Compound, Space group, Case, experiment, Method, Remark, Result
Sr2OSe, P4/nmm, -, -, r2SCAN and r2SCAN+rVV10, -, frequency of the highest polar LO mode 496 1/cm
scacchite (manganese dichloride), R-3m, -, "formation enthalpy = -481.4 kJ/mol (298 K, quoted from the National Bureau of Standards tables)", r2SCAN+U+rVV10, -, ΔE_f -1.64 eV/atom
InCrVF6, P312, -, -, r2SCAN+U, without LO-TO splitting, highest Γ-point phonon frequency 494 1/cm
TiGeSe4, Cmc21, -, -, r2SCAN+rVV10 and r2SCAN, -, mean polar LO phonon energy 24 meV
In7AlAs8, F-43m, -, -, r2SCAN+rVV10, -, average linear thermal expansivity at T = 300 K 5.0 ppm/K; linear thermal expansivity α averaged over the range 300–1000 K 5.4 ppm/K; mean linear CTE at 300 K (full QHA) 5.1 ppm/K; Gruneisen constant at 300 K 0.65; (∂P/∂T)_V at 300 K 0.92 MPa/K; ZPE-induced relative change in equilibrium volume 0.31 % of volume
AgNO3, R3m, -, AgNO3 (Pbca): volume = 12.97 Å³/atom (diffraction), r2SCAN, -, atomic volume 12.2 Å3/atom
La2O(CN2)2, C2/c, hole-type charge carriers, -, r2SCAN + spin-orbit coupling, -, thermopower at 300 K for a doping level of 1e+18 cm⁻³ 689 μV K⁻¹; thermopower at 300 K for a doping level of 1e+19 cm⁻³ 492 μV K⁻¹; thermopower at 300 K for a doping level of 1e+20 cm⁻³ 297 μV K⁻¹; thermopower at 300 K for a doping level of 1e+21 cm⁻³ 125 μV K⁻¹
rock-salt RbI, Fm-3m, -, "zone-centre LO phonon = 106 cm⁻¹ (NaCl structure, hyper-Raman)", r2SCAN and r2SCAN+rVV10, -, frequency of the highest polar LO mode 107 1/cm
Cu(NH3)2Br, C2/c, hole-type charge carriers, -, HSE06 + spin-orbit coupling, -, max. power factor/τ (T = 300 K) 11 ×10¹⁰ W/(m K² s); max. power factor/τ (T = 600 K) 23 ×10¹⁰ W/(m K² s); max. power factor/τ (T = 900 K) 33 ×10¹⁰ W/(m K² s)
Ba3Al2S6, C2/c, conduction-band electrons, -, r2SCAN + spin-orbit coupling, -, thermopower at 900 K for a doping level of 1e+18 cm⁻³ -726 μV K⁻¹; thermopower at 900 K for a doping level of 1e+19 cm⁻³ -528 μV K⁻¹; thermopower at 900 K for a doping level of 1e+20 cm⁻³ -330 μV K⁻¹; thermopower at 900 K for a doping level of 1e+21 cm⁻³ -139 μV K⁻¹
SrMo2(PO4)3, P-1, -, -, r2SCAN+U, has imaginary modes, lowest phonon frequency ω_min (imaginary shown as negative) -34 1/cm; frequency of the highest phonon mode 1239 1/cm; highest zone-centre LO frequency 1239 1/cm
InAl2N3, Cc, absolute temperature 300 K, -, r2SCAN, -, phonon frequency at 50% of cumulative κ_lat (grain size 100 nm) 120 1/cm; phonon frequency at 90% of cumulative κ_lat (grain size 100 nm) 363 1/cm
InGeSe3, P-31m, -, -, r2SCAN + spin-orbit coupling, "The undoped crystal's own electrons and holes change the coefficient by 10 μV/K or more up to 10¹⁸ per cm³ at 900 K, and the second set's often at heavier doping and lower temperature too. Those values hang on the gap, and on giving electrons and holes the same relaxation time. r2SCAN usually makes a gap too narrow. HSE06 gives these bands a gap of 1.38 eV", intrinsic electron or hole concentration at 600 K 1.5e+15 cm⁻³; intrinsic electron or hole concentration at 900 K 8.1e+16 cm⁻³
RbVBr3, P63/mmc, -, -, HSE06, -, ε_inf 3.23; refractive index n 1.80; birefringence Δn 0.094; reflectance R (hν < E_g) 0.081; electronic contribution to the polarizability 15.1 Å³ per formula unit
LiH2F3, Pnma, -, -, r2SCAN+rVV10, -, mass-specific isochoric heat capacity at 298 K 1.38 J g⁻¹ K⁻¹
SrMg2As2, P-3m1, hole-type charge carriers, -, r2SCAN + spin-orbit coupling, -, max. power factor/τ (T = 300 K) 6.3 ×10¹⁰ W/(m K² s); max. power factor/τ (T = 600 K) 23 ×10¹⁰ W/(m K² s); max. power factor/τ (T = 900 K) 45 ×10¹⁰ W/(m K² s)
LaCuTeS, R-3m, -, -, r2SCAN+rVV10, has imaginary modes, lowest phonon frequency ω_min (imaginary shown as negative) -13 1/cm; frequency of the highest phonon mode 301 1/cm; highest zone-centre LO frequency 289 1/cm
Ag5PTe2S4, Amm2, electrons, -, HSE06 + spin-orbit coupling, -, thermopower at 900 K for a doping level of 1e+18 cm⁻³ -31 μV K⁻¹; thermopower at 900 K for a doping level of 1e+19 cm⁻³ -41 μV K⁻¹; thermopower at 900 K for a doping level of 1e+20 cm⁻³ -102 μV K⁻¹; thermopower at 900 K for a doping level of 1e+21 cm⁻³ -6 μV K⁻¹
CaRhSn2, Cmcm, -, -, PBEsol + spin-orbit coupling, -, temperature coefficient of resistivity at 300 K 0.35 % per K; resistivity ρ at T = 77 K 3.7 μΩ cm; 300 K resistivity of a 8 nm line along the most conductive of the three axes 30 μΩ cm; current-weighted carrier mean free path ℓ (300 K) 9.9 nm; Drude relaxation time at 300 K 15 fs; electronic part of the thermal conductivity at 300 K derived from the electrical resistivity via the W–F law 36 W/(m·K)
CaMnF6, R-3, at 300 K, -, r2SCAN+U, -, lattice thermal conductivity (κ_l) along [100] 1.4 W/(m·K); lattice thermal conductivity along the b axis 1.4 W/(m·K); κ_ph ∥ c 2.0 W/(m·K)
Ga3AsSe3, Cm, -, -, r2SCAN+rVV10 and r2SCAN, -, position of the strongest Raman peak 157 1/cm; percent area of the most intense Raman band 32; Raman scattering efficiency S of the strongest mode 2700 ×10⁻⁹ per cm per sr; sum of the scattering efficiencies of all Raman lines 8700 ×10⁻⁹ per cm per sr; directionally averaged high-frequency permittivity 7.95
SmRh3C, Pm-3m, -, -, r2SCAN + spin-orbit coupling, "The undoped crystal's own electrons and holes change the coefficient by 10 μV/K or more up to 10²⁰ per cm³ at 300 K, up to 10²¹ at 600 K and up to 10²¹ at 900 K, and the second set's often at heavier doping and lower temperature too. Those values, of which some even have their sign reversed, hang on the overlap, and on giving electrons and holes the same relaxation time. r2SCAN can close a real gap. In the DFT code and without spin-orbit coupling, HSE06 gives these bands no gap", intrinsic thermopower at 300 K -8 μV K⁻¹; intrinsic thermopower at 600 K -12 μV K⁻¹; intrinsic thermopower at 900 K -12 μV K⁻¹
Mg6MnO8, Fm-3m, -, -, r2SCAN+U, -, Mg-projected mean phonon frequency 344 1/cm; Mn-projected mean phonon frequency 366 1/cm; O-projected mean phonon frequency 468 1/cm
Na2VOF4, C2/c, -, -, r2SCAN+U, without LO-TO splitting, highest Γ-point phonon frequency 1031 1/cm
CaCl2·2H2O, Pbcn, -, -, r2SCAN+rVV10 and r2SCAN, -, ν of the strongest IR band 3609 1/cm; band strength A of the most intense IR absorption 1479 km/mol; sum of IR intensities 6250 km/mol; frequency of the highest polar LO mode 3660 1/cm
Rb2MnH5, P4/mmm, -, -, r2SCAN, -, atomic volume 18.3 Å3/atom
BaAgInF6, P312, -, -, r2SCAN, has imaginary modes; without LO-TO splitting, highest Γ-point phonon frequency 489 1/cm
BiCuOSe (bismuth copper selenium oxide), P4/nmm, conduction-band electrons, -, r2SCAN + spin-orbit coupling, "The undoped crystal's own electrons and holes change the coefficient by 10 μV/K or more up to 10¹⁸ per cm³ at 300 K, up to 10¹⁹ at 600 K and up to 10²⁰ at 900 K, and the second set's often at heavier doping and lower temperature too. Those values hang on the gap, and on giving electrons and holes the same relaxation time. r2SCAN usually makes a gap too narrow. HSE06 gives these bands a gap of 0.72 eV", maximum PF/τ at 300 K with a Seebeck coefficient of at least 100 μV/K in magnitude 2.7 ×10¹⁰ W/(m K² s); maximum PF/τ at 600 K with a Seebeck coefficient of at least 100 μV/K in magnitude 13 ×10¹⁰ W/(m K² s)
stibnite antimony(III) sulfide, -, -, "static permittivity = 180 (stibnite, along c, 298 K, at 1 kHz)", r2SCAN and r2SCAN+rVV10, -, total (electronic + ionic) dielectric constant 67.8
C4H4AgF4N2NbO, Cmce, -, -, r2SCAN and r2SCAN+rVV10, -, total (electronic + ionic) dielectric constant 7.2
NaAuO2 (sodium aurate), Cmcm, conduction-band electrons, -, r2SCAN + spin-orbit coupling, -, thermopower at 600 K for a doping level of 1e+18 cm⁻³ -657 μV K⁻¹; thermopower at 600 K for a doping level of 1e+19 cm⁻³ -459 μV K⁻¹; thermopower at 600 K for a doping level of 1e+20 cm⁻³ -266 μV K⁻¹; thermopower at 600 K for a doping level of 1e+21 cm⁻³ -106 μV K⁻¹
Sn3SeS3, P21/m, holes, -, HSE06 + spin-orbit coupling, -, max. power factor/τ (T = 300 K) 5.3 ×10¹⁰ W/(m K² s); max. power factor/τ (T = 600 K) 9.1 ×10¹⁰ W/(m K² s); max. power factor/τ (T = 900 K) 11 ×10¹⁰ W/(m K² s)